{"formula": "ferroelectric lithium niobate", "sg": "R3c", "case": "-1.2% isotropic strain within the (112̄0) plane", "xc": "HSE06@PBE", "calculated band gap Eg [eV]": 5.45, "expt.": "unstrained LiNbO3 (R3c): band gap = 4.0 eV (approximate value)"}
{"formula": "GaAl₂As₂Bi", "sg": "P3m1", "xc": "GGA-PBEsol", "electronic DOS in a window of about ±0.2 eV centered on the Fermi energy [states/eV per atom]": 0.048, "G_Hill [GPa]": 30.14, "modulus of elasticity (Hill average) [GPa]": 77.06, "C11 [GPa]": 101.8, "C12 [GPa]": 39.33, "C13 [GPa]": 30.42}
{"formula": "HfZrGe₂O₈", "sg": "Amm2", "xc": "LDA", "remark": "doubtful", "mh* (harmonic average over directions) [m_e]": 1.543}
{"formula": "In3GaP4", "sg": "Cm", "case": "-0.75% biaxial strain in the (001) plane", "xc": "GGA-PBE", "calculated band gap Eg [eV]": 0.51, "expt.": "In0.75Ga0.25P (P63mc): band gap = 1.6 eV (nanostructure, 10 K, photoluminescence assigned to band-to-band emission)"}
{"formula": "LaYAl₂O₆", "sg": "P4/mmm", "case": "pressure: 7.5 GPa", "xc": "GGA-PBE", "dilatation ΔV/V [%]": -3.478}
{"formula": "Mn2AuPd", "sg": "Pmmm", "xc": "GGA-PBE", "formation energy [eV/atom]": -0.18}
{"formula": "TaNb₃P₄", "sg": "Cc", "case": "ordering with Cc symmetry, 50% of pairs unlike", "xc": "WC", "remark": "doubtful: it includes the strain energy of another functional's geometry", "energy relative to the ordered C2 structure [meV atom⁻¹]": 0.166}
{"formula": "RhPtAl₂", "sg": "P4/mmm", "xc": "MS2", "electronic DOS in a window of about ±0.2 eV centered on the Fermi energy [states/eV per atom]": 0.403, "average electron speed at the Fermi level [10⁵ m/s]": 6.021}
{"formula": "CsMnZn₃F₉", "sg": "P6̄c2", "xc": "PBE+U", "magnetic moment [μB/atom]": 0.36}
{"formula": "CdMnS₂", "sg": "P3m1", "xc": "GGA-PBE", "largest local magnetic moment (spin contribution) [μB]": 4.261}
{"formula": "high cristobalite (silica)", "xc": "rigid-ion Morse (force field)", "volume per atom [Å³/atom]": 17.0, "expt.": "volume = 15.04 Å³/atom (diffraction)"}
{"formula": "TaNb₂N₃", "sg": "P3̄m1", "case": "pressure: 10 GPa", "xc": "r²SCAN", "volume per atom [Å³/atom]": 10.4}
{"formula": "TaMo₃As₄", "sg": "P6̄m2", "xc": "MS2", "remark": "doubtful: it includes the strain energy of another functional's geometry", "formation energy [eV/atom]": -0.36}
{"formula": "SrGaGeH", "sg": "P3m1", "case": "-2% isotropic strain within the (101̄0) plane", "xc": "HSE06@PBE", "calculated smallest direct gap [eV]": 0.955}
{"formula": "YSc₂N₃", "sg": "P4/mmm", "case": "+0.75% isotropic strain within the (100) plane", "xc": "GGA-PBEsol", "volume per atom [Å³/atom]": 12.4}
{"formula": "NbSiC₂", "sg": "R3m", "case": "strained +6.75% in shear between [11̄00] and [112̄0]", "xc": "r²SCAN", "electronic DOS in a window of about ±0.2 eV centered on the Fermi energy [states/eV per atom]": 0.446, "average electron speed at the Fermi level [10⁵ m/s]": 3.421}
{"formula": "GeSi₂N₄", "sg": "P2₁/m", "case": "+0.5% isotropic strain within the (100) plane", "xc": "PET-OMat-S (machine-learned potential)", "volume per atom [Å³/atom]": 11.4}
{"formula": "TiPtSi", "sg": "Pnma", "case": "(001) plane strained biaxially by +1.6%, remaining dimensions unchanged", "xc": "r²SCAN", "elastic strain energy [meV atom⁻¹]": 10.37, "direction-averaged in-plane stress σip (positive for tension) [GPa]": 6.700}
{"formula": "MgCuS₂", "sg": "P4mm", "xc": "rev-vdW-DF2", "volume per atom [Å³/atom]": 20.5}
{"formula": "InGaS3", "sg": "R3c", "xc": "SevenNet-0 (machine-learned potential)", "remark": "without LO-TO splitting", "maximum zone-center phonon frequency (no LO-TO splitting) [cm⁻¹]": 330}
{"formula": "K₃NaLi₄S₄", "sg": "P4̄3m", "xc": "LDA", "volume per atom [Å³/atom]": 22.9}
{"formula": "LaFePtGa₂", "sg": "I4̄m2", "xc": "GGA-PBE", "magnetic moment [μB/atom]": 0.47}
{"formula": "AlGaN2", "sg": "R3m", "xc": "TASK", "calculated smallest direct gap [eV]": 3.812}
{"formula": "TiVO₄", "sg": "Cmmm", "case": "in the unit cell of TiNbO₄", "xc": "GGA-PBEsol", "electronic DOS in a window of about ±0.2 eV centered on the Fermi energy [states/eV per atom]": 0.514, "spin polarization near EF [%]": 99.83, "largest local magnetic moment (spin contribution) [μB]": 0.961}